Computed values

Q: What does MACE-MPA-0 (machine-learned potential) give for C2N5Ti7 [C2/m, No. 12] (at 4 GPa)?
A: The cell volume per atom is 10 Å^3/atom.

Task: estimate the vdW-DF-C09 result for 1T-HfS2 [P-3m1] (-2% uniaxial strain along [0001]).
Answer: cell volume per atom 21 Å^3/atom

Q: What does DFT (r2SCAN) give for Al2B6Cr6Ga [C2/m, No. 12]?
A: The cell volume per atom is 9 Å^3/atom.

In the lab, YTaO4 (P2/c) shows a volume of 12.25 Å³/atom (diffraction).
Task: estimate the DFT (r2SCAN) result for YTaO4 (yttrium orthotantalate) [Cmc2_1, No. 36].
Answer: cell volume per atom 13 Å^3/atom